Simulation summary

Fe-Co compound Fe6Co in R-3m by HSEsol -> density of states within about 0.2 eV of the Fermi level 0.436 states/eV per atom, spin polarisation near the Fermi level -57.30 %, largest spin moment on one atom 3.003 μB
iridium molybdenum oxide (IrMoO5) in Amm2, at a pressure of 2 GPa by GGA-PBEsol -> theoretical band gap 0.00 eV
Ti3Ir2NiIn2Si in Ama2 by r²SCAN -> energy of formation -0.64 eV/atom
davemaoite (CaSiO3) in Pm-3m, biaxially strained by -0.75% in the (001) plane by SevenNet-0 (machine-learned potential) -> volume 9.3 Å³/atom; vs experiment: unstrained CaSiO3 (P-1): volume 12.18 Å³/atom (diffraction)
Sb4Ta2O11 in P-1 by HSE06 -> theoretical smallest direct gap 3.774 eV
Pb4Zn3Se7 in R3m by WC -> theoretical band gap 0.00 eV
RhSbS in Pmn2_1, constrained to the RhAsS lattice by WC (remark: doubtful: the gap is so narrow that the bands may be crossed or inverted) -> theoretical band gap 0.02 eV
TaCo3Al2 in P4/mmm by TM -> theoretical band gap 0.00 eV
Y2Mn3FeSi4 in P-4m2 by r²SCAN -> density of states within about 0.2 eV of the Fermi level 0.570 states/eV per atom, spin polarisation near the Fermi level -2.39 %, largest spin moment on one atom 2.797 μB
Cu5Ge in C2/m by r²SCAN -> energy of formation 0.01 eV/atom
Cu2HgGeS4 in Ama2 by PBEsol+D3(BJ) -> density of states within about 0.4 eV of the Fermi level 0.350 states/eV per atom
MgMo5Se8 in F-43m by GGA-PBEsol -> bulk modulus 111 GPa
cadmium gallium bismuth selenide (CdGaBiSe) in R3m by GGA-PBEsol -> lowest optical phonon at the zone centre (negative if imaginary) 29.98 cm⁻¹
AgScInAl in Pmmm by PET-OMAD-S (machine-learned potential) -> shear modulus (Hill average) 40.57 GPa, Young's modulus (Hill average) 104.6 GPa, Poisson's ratio (Hill average) 0.289, longitudinal speed of sound in a polycrystal 4.594 km/s, transverse speed of sound in a polycrystal 2.501 km/s, elastic Debye temperature 312.0 K
C9H5N in P-1 by PET-OMAD-S+D3(BJ) (machine-learned potential) -> volume 10.5 Å³/atom; vs experiment: volume 11.57 Å³/atom (173 K, diffraction)
WMo3S2Te6 in Imm2 by r2SCAN+rVV10 -> lattice constant a 3.443 Å, lattice constant b 28.28 Å, lattice constant c 5.940 Å, density 7.472 g/cm³, mean distance to the nearest neighbour 2.618 Å, shortest distance from Mo to its first shell of neighbours 2.430 Å
V-Rh compound V7Rh in Im-3m by PBEsol+SOC -> theoretical band gap 0.00 eV
V-Cu compound VCu3 in Pm-3m by SOGGA -> largest spin moment on one atom 2.039 μB
Ge5Si4C3 in Pm, shear strain of +5.4% between the [001] and [010] directions by GGA-PBEsol -> density of states within about 0.4 eV of the Fermi level 0.122 states/eV per atom, energy relative to the unstrained cell 9.435 meV/atom, shear stress 3.378 GPa
NiAs-type BaO in P6_3/mmc, biaxially strained by -0.8% in the (11-20) plane by evGW0@r2SCAN -> onset of strong absorption (10 per μm) 5.099 eV, reflectance at 589 nm 11.49 %, refractive index at 589 nm 2.025, extinction coefficient at 589 nm 0.000, refractive index at 193 nm 2.395, extinction coefficient at 193 nm 0.904; vs experiment: unstrained BaO (Fm-3m): refractive index 1.98 (at 589 nm, made by fusion)
CS2 in Cmce by LDA (remark: doubtful: it relaxed to a cell whose proportions differ from the given one's by over 8%) -> lowest optical phonon at the zone centre (negative if imaginary) 51.82 cm⁻¹
potassium aluminum fluoride (K2AlF6) in P-3m1 by LDA (remark: doubtful: it includes the strain energy of another functional's geometry) -> energy of formation -3.04 eV/atom
sodium cadmium fluoride (NaCdF3) in Pm-3m by evGW0@r2SCAN -> theoretical band gap 6.28 eV
Zr-Pd-Ni-Al compound Zr3Pd2NiAl3 in P-62m, [11-20] axis strained uniaxially by +0.5% by GGA-PBEsol -> density of states within about 0.2 eV of the Fermi level 0.472 states/eV per atom, energy relative to the unstrained cell 0.142 meV/atom, uniaxial stress, positive in tension 0.717 GPa